{"compound": "rhombohedral BaTiO3", "space_group": "R3m", "system": "+2.25% uniaxial strain along [11-20]", "method": "PBEsol", "energy relative to the unstrained cell [meV/atom]": 3.123, "uniaxial stress, positive in tension [GPa]": 3.757}
{"compound": "CsCl-type CsI", "method": "PBEsol", "volume [Å³ per atom]": 46, "experiment": "volume 47.62 Å³/atom (diffraction)"}
{"compound": "ScPt₂Ga₄", "space_group": "R-3m", "method": "rVV10", "density of states within about 0.2 eV of the Fermi level [states/eV per atom]": 0.278}
{"compound": "SnSSe", "space_group": "P2₁/m", "method": "LDA", "calculated smallest direct gap [eV]": 0.888}
{"compound": "NaRa₂O₆Br", "space_group": "Fm-3m", "system": "(001)-plane biaxial strain: -0.5%", "method": "r²SCAN", "remark": "without LO-TO splitting", "highest zone-center phonon frequency [cm⁻¹]": 628}
{"compound": "ordered Hf₀.₅Zr₀.₅B₂", "space_group": "Pmma", "system": "m/n superlattice, m = 2, n = 2", "method": "PBEsol", "bulk modulus [GPa]": 256}
{"compound": "Gd₂La₂ON₃", "space_group": "Pm", "method": "SevenNet-l3i5 (machine-learned potential)", "remark": "doubtful: the cell and its end members may not have kept one structure", "energy of mixing from GdLaO2 and GdLaN2 in the R-3m structure [meV/atom]": -59.18}
{"compound": "W₂Ni", "space_group": "I4/mcm", "method": "HSE06", "elastic constant C33 [GPa]": 514.7, "elastic constant C44 [GPa]": 177.5, "Poisson's ratio (Hill average)": 0.295, "longitudinal speed of sound in a polycrystal [km/s]": 5.542, "transverse speed of sound in a polycrystal [km/s]": 2.990, "elastic Debye temperature [K]": 413.1}
{"compound": "Bi₂STeCl₂", "space_group": "P3m1", "system": "uniaxially strained by -1% along [0001]", "method": "r2SCAN+D3(BJ)", "energy relative to the unstrained cell [meV/atom]": 0.193, "uniaxial stress, positive in tension [GPa]": -0.199}
{"compound": "Ta3Rh5", "space_group": "Cmmm", "system": "+0.8% biaxial strain in the (001) plane", "method": "LAK", "density of states within about 0.2 eV of the Fermi level [states/eV per atom]": 0.633}
{"compound": "ScAgSeTe", "space_group": "R-3m", "method": "PBEsol", "remark": "doubtful", "static dielectric constant": 27}
{"compound": "anti-ReO3 Cu₃N", "method": "PBEsol", "remark": "doubtful: the gap is so narrow that the bands may be crossed or inverted", "calculated smallest direct gap [eV]": 0.549, "experiment": "Cu3N (Pm-3m): smallest direct gap 1.77 eV (direct Tauc gap, N-rich film sputtered in N2+Ar at 3.5 Pa, surface oxidised, transmission)"}